optB88-vdW run on PbSrF4 (R-3m) finished: cell volume per atom = 16.8 Å³/atom
GLLB-SC run on CdF2 (Pbcn, #60) finished: calculated direct gap Eg,dir = 6.045 eV [experiment: CdF2 (Fm-3m): smallest direct gap = 8.7 eV]
hybrid DFT (HSE06) run on GeSiO4 (Cmmm, #65) finished: calculated direct gap Eg,dir = 5.122 eV
DFT (PBE) run on Ni10ZrBa (P6/mmm, #191), +2% (0001) biaxial strain finished: lattice strain Δd/d0 of the (0001) planes = -1.331 %
DFT (PBEsol) run on Ta2NbC2Si (P-3m1, #164) finished: E_f = -0.52 eV per atom
DFT (LDA) run on GaInSe2 (P-3m1, #164) finished: cell volume per atom = 25.6 Å³/atom
DFT (PBE) run on InBr (Pm-3m, #221) finished: mass density = 5.063 g/cc, mean nearest-neighbor separation = 3.462 angstrom, a = 3.997 angstrom, average In-site bond length (8 nearest neighbors) = 3.462 angstrom [experiment: InBr (Cmcm): density = 4.98 g/cm³]
DFT (PBEsol) run on GaSc3N4 (C2/m, #12) finished: shear modulus (VRH average) = 132.2 GPa, E_Hill = 328.2 GPa, Poisson's ratio (Voigt–Reuss–Hill average) = 0.242, longitudinal wave velocity of the polycrystalline aggregate = 8.803 km s⁻¹, transverse elastic wave velocity in the polycrystal = 5.138 km s⁻¹